Within MS-B86bl, Ru₂Si (Fm3̄m) is found to have an average volume per atom of 14.5 Å^3/atom.

Within HISS, Sr₂NbO₄ (I4/mmm) (at 5 GPa) is found to have an average volume per atom of 13.9 Å^3/atom.

PdCu₃ (P6₃/mmc) was studied in r²SCAN+rVV10, where its average volume per atom equals 12.3 Å^3/atom. Experimentally, PdCu3 (P4/mmm) has a volume of 12.50 Å³/atom (diffraction).

Zr₂CP (P4/mmm) was studied in DFT (PBEsol), where its average volume per atom equals 15.5 Å^3/atom.

Within WC, NiSn (P6₃/mmc) (+1.5% uniaxial strain along [0001]) is found to have an average volume per atom of 16.8 Å^3/atom. Experimentally, unstrained NiSn (P63/mmc) has a volume of 18.18 Å³/atom (diffraction).

Within DFT (r2SCAN), Cd₃MoN₄ (Pmn2₁) is found to have an average volume per atom of 15.2 Å^3/atom.

Within DFT (r2SCAN), Hf3TaCN3 (Immm) is found to have an average volume per atom of 11.5 Å^3/atom.

Within PET-MAD-S 1.6 (machine-learned potential), SrGaAlTe₄ (P4/nbm) is found to have an average volume per atom of 33.1 Å^3/atom.

Within DFT (PBEsol), Zr2VFe3 (R-3m) is found to have an average volume per atom of 14.0 Å^3/atom.

Within DFT-LDA, ScZrN (P6̄m2) is found to have an average volume per atom of 15.1 Å^3/atom.

CsLaIn2Br6 (R3) was studied in DFT (r2SCAN), where its average volume per atom equals 43.0 Å^3/atom.

vanadyl molybdate (VMoO₅) (P4/n) was studied in HSE06+D3(BJ), where its average volume per atom equals 13.0 Å^3/atom. Measurements on it find a volume of 13.30 Å³/atom (diffraction).

Within PET-OMAD-S (machine-learned potential), CdHg₃S₂Te₂ (Amm2) is found to have an average volume per atom of 29.6 Å^3/atom.

ordered Cd₀.₂₅Mg₀.₇₅S (R3m) (at 0.5 GPa) was studied in DFT (PBEsol), where its average volume per atom equals 22.9 Å^3/atom.

Cs₂OsO₂Br₄ (C2/m) was studied in r²SCANh, where its average volume per atom equals 33.0 Å^3/atom.

AgGaSSe (C2/m) was studied in r²SCAN+rVV10, where its average volume per atom equals 23.2 Å^3/atom.

Within DFT (r2SCAN), ordered Ga₀.₅Al₀.₅As (P3m1) is found to have an average volume per atom of 22.8 Å^3/atom.

Sn₂Ge₅C (Cmm2) (-0.8% biaxial strain in the (100) plane) was studied in DFT (r2SCAN), where its average volume per atom equals 22.2 Å^3/atom.

Ti₈CN (Fm3̄m) was studied in vdW-DF-cx, where its average volume per atom equals 14.5 Å^3/atom.

LaMn2Al2C (P4/mmm) was studied in DFT (PBEsol), where its average volume per atom equals 14.7 Å^3/atom.

cubic TiS2 (Fd-3m) was studied in CHGNet 0.3.0 (machine-learned potential), where its average volume per atom equals 19.8 Å^3/atom. In experiments on TiS2 (C2/m), the volume is 39.12 Å³/atom (diffraction).

HfZrS2Te2 (P-3m1) (+0.5% biaxial strain in the (0001) plane) was studied in r²SCAN+rVV10, where its average volume per atom equals 26.6 Å^3/atom.

TiAl3-type Pd₃In (I4/mmm) was studied in PET-OMAD-S (machine-learned potential), where its average volume per atom equals 15.6 Å^3/atom.

Within vdW-DF2, ordered Cd₀.₇₅Zn₀.₂₅S (P4̄3m) is found to have an average volume per atom of 26.3 Å^3/atom.